Simulation summary

- orthorhombic InAlPAs (space group Pmm2, no. 25), substitutional S impurity at the As site (SAs), 12.5% S: PBE lattice constant a 4.082 Å, lattice constant b 4.117 Å, lattice constant c 5.897 Å, mean distance from the doped site to its 4 nearest neighbours 2.567 Å, change in volume per atom -0.239 %
- tetragonal HfZrO4 (space group P-421m, no. 113), (001) surface, 19.3 Å film: r2SCAN ionization potential 5.8 eV
- B19 WIr (space group Pmma, no. 51), (100) surface, 8.9 Å film: PBEsol surface energy 3.0 J/m²
- zinc blende ScN: PBEsol volume 14 Å³ per atom [observed: ScN (Fm-3m): volume = 10.94 Å³/atom (diffraction)]
- rhombohedral HfZr (space group R-3m, no. 166), (10-10) surface, 5.5 Å film: PBE density of states within about 0.2 eV of the Fermi level 1.413 states/eV per atom
- SnGe3 (space group P3m1), (11-20) surface, 6.2 Å film, hydrogen-capped: PBEsol electron affinity 3.2 eV
- Pb2Sn4S3Se3 (space group Pm), neutral Sn vacancy (site 1 of 4), 24-atom cell, from the pure elements: PBE formation energy 1.1 eV
- 6R-CaSi2, substitutional In impurity at the Si site (InSi) (site 1 of 2), 1 in 16: r2SCAN substitution energy 0.5 eV
- monoclinic SnGeF4 (space group P21, no. 4), sheet, 1 layer: rVV10 (remark: doubtful) mean electron effective mass 2.29 electron masses
- Ti2TaWN2 (space group P4mm), neutral N vacancy (next to 4 Ta, 1 Ti and 1 W), 24-atom cell: PBEsol density of states within about 0.4 eV of the Fermi level 0.753 states/eV per atom
- tetragonal Mg2AlN2I (space group I-4m2, no. 119), neutral missing N atom (VN), 30-atom cell: r2SCAN mean outward shift of the defect site's first shell of neighbours 0.067 Å, largest shift of a host atom 0.213 Å
- monoclinic Sc4AlInN6 (space group C2/m, no. 12): r2SCAN lattice constant a 5.484 Å, lattice constant b 9.410 Å, lattice constant c 5.476 Å, density 5.059 g/cm³, mean distance to the nearest neighbour 2.169 Å, β of the conventional cell 109.5 °